Calculations on a 2D slab of HfSe₂ with DFT-r2SCAN yield an electron affinity of 4.9 eV.

Calculations on Mg₂SnGeO₆ (space group #8) ((100) plane strained biaxially by -0.5%) with rigid-ion Morse (force field) yield an energy relative to the unstrained cell of 0.379 meV/atom and a mean in-plane stress, positive in tension of -1.013 GPa.

When LaTaN2O (alloy, Imma) is measured, the band gap is 2.0 eV (optical measurement). Calculations on LaTaN₂O (space group #69) with LDA (VWN) yield a calculated smallest direct gap of 0.733 eV.

Calculations on Y₂FeIn (space group #185) with DFT-PBE yield a lattice constant a of 8.111 Å and a lattice constant c of 9.747 Å.

When La2CuO4 (Cmce) at ambient pressure is measured, the volume is 13.58 Å³/atom (diffraction). With DFT-PBE, we obtain for T′-La2CuO4 (space group I4/mmm) (at 2 GPa) a volume of 14 Å³/atom.

With MACE-MPA-0 (machine-learned potential), we obtain for MgCd₂PAs (space group #156) (uniaxial strain ∥ [112̄0]: +2.4%) (remark: without LO-TO splitting) a highest zone-center phonon of 206 cm-1.

With PET-MAD-S 1.6+D3(BJ) (machine-learned potential), we obtain for ordered Mg₀.₅Zn₀.₅Se (space group #156) (ordered P3m1 structure with 25% unlike-atom pairs) a volume of 24 Å³/atom.

With DFT (LDA), we obtain for VSn2S6 (space group P-3m1) (at 1 GPa) a volume of 19 Å³/atom.

Calculations on Sc2InAlO6 (space group R3) (-1% biaxial strain in the (0001) plane) with DFT-r2SCAN yield a lattice constant a of 5.206 Å, a lattice constant c of 13.98 Å, a density of 4.973 g/cm³, a mean distance to the nearest neighbour of 1.972 Å, a shortest distance from Sc to its first shell of neighbours of 2.034 Å and a longest distance from Sc to its first shell of neighbours of 2.201 Å.

With DFT-PBEsol, we obtain for a sheet of In2Ga2SSe3 (+1.5% biaxial strain in its plane) (remark: doubtful) an ionization potential of 5.9 eV.

With DFT (LDA), we obtain for a sheet of FeSe (remark: doubtful) a density of states within about 0.2 eV of the Fermi level of 0.707 states/eV per atom.

With DFT-PBE, we obtain for CrMoN₂ (space group #164) ((101̄0) plane strained biaxially by -3%) (remark: doubtful) a density of states within about 0.2 eV of the Fermi level of 0.667 states/eV per atom, a mean Fermi velocity of 4.260 10⁵ m/s, an energy relative to the unstrained cell of 41.55 meV/atom and a mean in-plane stress, positive in tension of -24.26 GPa.